beta-Ca2SiO4 (P21/c): calculated and measured properties

### Thermal expansion at 300 K
| source | value | notes |
|---|---|---|
| r2SCAN, quasi-harmonic to first order | 12.1 10⁻⁶/K | calculated |
| r²SCAN | 13 10⁻⁶/K | calculated |
| experiment | 14.36 10⁻⁶/K | β, 298 to 1273 K |

### Formation energy
| source | value | notes |
|---|---|---|
| r2SCAN0 | -3.351 eV/atom | calculated |
| the RPA on formation and cohesion (on r2SCAN's orbitals) | -3.34 eV/atom | calculated |
| HSE06 | -3.139 eV/atom | calculated |
| r²SCAN | -3.313 eV/atom | calculated |
| LDA | -3.418 eV/atom | calculated |
| r2SCAN+rVV10 | -3.371 eV/atom | calculated |
| experiment | -538 kcal/mol, or -3.333 eV/atom | formation enthalpy, β, single crystal, 298 K |
| experiment | -2307.5 kJ/mol, or -3.4165 eV/atom | formation enthalpy, β |
| experiment | -551.5 kcal/mol, or -3.416 eV/atom | formation enthalpy, β, 298 K |
| experiment | -2255 kJ/mol, or -3.339 eV/atom | formation enthalpy, β (larnite), 298.15 K |

### Bulk modulus
| source | value | notes |
|---|---|---|
| LDA | 119 GPa | calculated |
| r²SCAN | 109 GPa | calculated |
| r2SCAN+rVV10 | 114 GPa | calculated |
| experiment | 103 GPa | powder |